Formula & Space group & Case & Theory & Remark & Result & experiment \\
\hline
W3Mo2 & Fmmm & (010) surface, 8.9 Å film & DFT-LDA & - & mean density of states in a window of roughly ±0.2 eV centred on E$_{F}$ 0.840 states/eV per atom & - \\
TiNbCN & I$\bar{4}$m2, #119 & - & rVV10 & doubtful: it includes the strain energy of another functional's geometry & alloy formation enthalpy from the P4/mmm parent compounds TiNbN$_{2}$ and TiNbC$_{2}$ -36.25 meV/atom & - \\
In & - & thin (110)-oriented layer, approximately 15 Å thick, with Sb on the outermost In sites & r²SCAN & - & mean density of states in a window of roughly ±0.2 eV centred on E$_{F}$ 0.544 states/eV per atom & - \\
LiScS$_{2}$ (11$\bar{2}$0) & R$\bar{3}$m, #166 & film 3.7 angstroms in thickness & GGA-PBE & - & VBM depth below vacuum 6.3 eV & - \\
Sr4PdPb & Pmn21 & - & PET-OMAD-S (machine-learned potential) & - & cell volume per atom 35 Å3/atom & - \\
SbAsO4 & P21/m & - & PBE+D3(BJ) & - & cell parameter a 4.751 Å; b-axis length 7.061 Å; lattice parameter c 5.366 Å; D$_{calc}$ 4.830 g cm⁻³; avg. NN distance r$_{NN}$ 1.771 Å; interaxial angle β in the conventional cell 95.20 deg & a = 4.794, b = 6.925, c = 5.307 Å (on the paper's own axes) \\
CdHg$_{2}$Zn$_{3}$Se$_{6}$ & Cm, #8 & Al$_{Zn}$ center (site 2 of 2), dopant: Al, 16.7% & GGA-PBE & - & cell parameter a 7.338 Å; b-axis length 12.76 Å; lattice parameter c 7.436 Å; mean dopant–neighbour distance over the 4 closest atoms 2.479 Å; change in average atomic volume 1.600 % & - \\
In$_{4}$Sb$_{3}$As & P$\bar{4}$3m, #215 & - & GGA-PBE & - & cell volume per atom 35 Å3/atom & - \\
Si$_{3}$CGe$_{2}$ (11$\bar{2}$0) & P3m1, #156 & film 5.4 angstroms in thickness & GGA-PBE & - & mean density of states in a window of roughly ±0.2 eV centred on E$_{F}$ 0.402 states/eV per atom & - \\
CoNi$_{3}$Si$_{8}$ & Cmmm, #65 & As$_{Si}$ center (next to 2 Co, 2 Ni and 6 Si), 1/16 substitution & GGA-PBEsol & - & substitution energy E$_{sub}$ 1.1 eV & - \\
OsRhAl$_{2}$ (110) & Fm$\bar{3}$m, #225 & film 16.9 angstroms in thickness & GGA-PBE & - & work function Φ 4.9 eV & - \\
WMoS$_{2}$Te$_{2}$ & Cm, #8 & two-dimensional (2D) nanosheet, 1L & SCAN & - & calculated lowest direct bandgap 1.422 eV & - \\